rhombohedral AlRuLa$_{2}$O$_{6}$ in R$\bar{3}$, #148 by HSE06 => total magnetic moment per atom 0.10 μ_B/atom
Ni4Cu5Ru3 in P3m1 by r²SCAN => total magnetic moment per atom 0.61 μ_B/atom
monoclinic SnMnSe$_{4}$ in P2/m, #10, AFM ↑↓↑↓ by rVV10 => total magnetic moment per atom 0.00 μ_B/atom
orthorhombic Ti$_{2}$OF$_{5}$ in Imm2, #44 by PBEsol+U => total magnetic moment per atom 0.12 μ_B/atom
PrSCl in P4/nmm, +1.2% shear strain between [110] and [001] by TASK => total magnetic moment per atom 0.67 μ_B/atom
hexagonal GdSH in P$\bar{6}$m2, #187 by PBEsol => total magnetic moment per atom 2.33 μ_B/atom
orthorhombic Sc₂CrAuC in Cmmm, 120° spiral spin structure by r²SCAN => total magnetic moment per atom 0.00 μ_B/atom
hexagonal CuPdCo$_{4}$ in P$\bar{6}$, #174, uniaxial [11$\bar{2}$0] strain of +1.6% by PBEsol => total magnetic moment per atom 1.19 μ_B/atom
tetragonal PdCo in P4/nmm, #129 by PBEsol => total magnetic moment per atom 1.03 μ_B/atom; vs expt.: PdCo (Fm-3m): saturation moment per atom 1.16 μB (extrapolated to 0 K and infinite field, magnetic induction)
full-Heusler AlCo$_{2}$Mn by r²SCAN => total magnetic moment per atom 1.02 μ_B/atom; vs expt.: saturation moment per atom 1.01 μB (L2_1 Heusler)
CdGd3O in R-3m, -2% uniaxial strain along [0001] by HSE06 => total magnetic moment per atom 0.00 μ_B/atom
monoclinic nickel gallium sulfide in C2/m, #12, -3% equibiaxial strain in (001) by rev-vdW-DF2 => total magnetic moment per atom 0.00 μ_B/atom
rhombohedral IrBa$_{4}$O$_{6}$ in R$\bar{3}$c, #167 by HSE06 => total magnetic moment per atom 0.09 μ_B/atom
orthorhombic Co$_{2}$MnB$_{4}$ in Immm, #71 by HSE06 => total magnetic moment per atom 0.50 μ_B/atom
MnNiGa2 in P4/mmm by WC => total magnetic moment per atom 0.52 μ_B/atom
rhombohedral SnU in R$\bar{3}$m, #166 by PBEsol+SOC => total magnetic moment per atom 0.89 μ_B/atom
tetragonal Ni$_{3}$Co$_{4}$Mo in I4/mmm, #139, P = 6 GPa by r²SCAN => total magnetic moment per atom 0.87 μ_B/atom
rhombohedral Cr$_{2}$Sr$_{3}$O$_{8}$ in R$\bar{3}$m, #166, +1.5% [0001] uniaxial strain, lateral dimensions fixed by r²SCAN => total magnetic moment per atom 0.15 μ_B/atom; vs expt.: unstrained Cr2Sr3O8 (monoclinic, orbitally ordered, C2/c): saturation moment per atom 0.1515 μB (single crystal, in a saturating field, 1.5 K, pulsed high-field magnetisation)
tetragonal FeRh$_{8}$ in I4/mmm, #139, P = 4 GPa by PBEsol => total magnetic moment per atom 0.18 μ_B/atom
rhombohedral VPbF$_{6}$ in R$\bar{3}$m, #166 by revTPSS => total magnetic moment per atom 0.12 μ_B/atom
CoNi5 in P4/mmm, +1.5% biaxial strain in the (001) plane, other dimensions held by r²SCAN-L => total magnetic moment per atom 0.82 μ_B/atom
tetragonal Co$_{2}$Ru$_{2}$TiHfSc$_{2}$ in P4mm, #99, shear strain of +3.38% between the [001] and [110] directions by PBEsol => total magnetic moment per atom 0.00 μ_B/atom
trigonal RhScBaO$_{6}$ in P$\bar{3}$1c, #163, (0001) plane strained biaxially by -3%, remaining dimensions unchanged by r²SCAN => total magnetic moment per atom 0.22 μ_B/atom
cubic CoTi in Pm$\bar{3}$m, #221, uniaxial [111] strain of -2.4% by HSE06 (remark: doubtful) => total magnetic moment per atom 0.46 μ_B/atom